First-principles data

According to HSE06@PBE, a 2D sheet of monoclinic WMoS4 (Cm) (1L) has a computed direct band gap of 2.286 eV. As measured, bulk Mo0.5W0.5S2 (alloy, P63/mmc) has a smallest direct gap of 1.86 eV (300 K, A exciton transition energy, exciton binding not added).

According to DFT-PBE, Nb replacing Sc in orthorhombic ScTa2V (Pmm2) (1 out of 8) has a spin polarisation in the vicinity of the Fermi level of -0.37 % and a largest atomic spin magnetic moment of 1.704 μB.

At the DFT-PBE level, a zinc-blende CdO(110) slab (7.3 Å thick layer) shows a mean nearest-neighbor separation of 2.147 Å, a slab thickness d between the centres of the outermost atoms of 5.465 Å and a shortest interatomic distance of 2.095 Å.

At the rVV10 level, Ga2AsI (Cm) shows an average volume per atom of 29.7 Å3/atom.

According to r2SCAN+D3(BJ), a neutral Ti vacancy in TiMoS3Se (P3m1) (24-atom cell) (remark: doubtful) has an electronic density of states near the Fermi level (within about 0.4 eV) of 0.083 states/eV per atom.

According to PW91, a zircon-type ScPO4(110) slab (I41/amd) (9.4 Å thick layer) has a computed electronic band gap of 4.08 eV. When bulk ScPO4 (I41/amd) is measured, the band gap is 7.2 eV.

According to DFT-r2SCAN, monoclinic HfSnGe3SiN8 (Pm) has a computed electronic band gap of 1.82 eV.

According to DFT-PBE, O replacing N (next to 1 Ge and 3 Si) in orthorhombic GeSi2N4 (Imma) (1 out of 16) has a computed widest band gap in the vicinity of the Fermi level of 1.741 eV and a computed gap between the highest occupied and lowest unoccupied levels of 0.000 eV.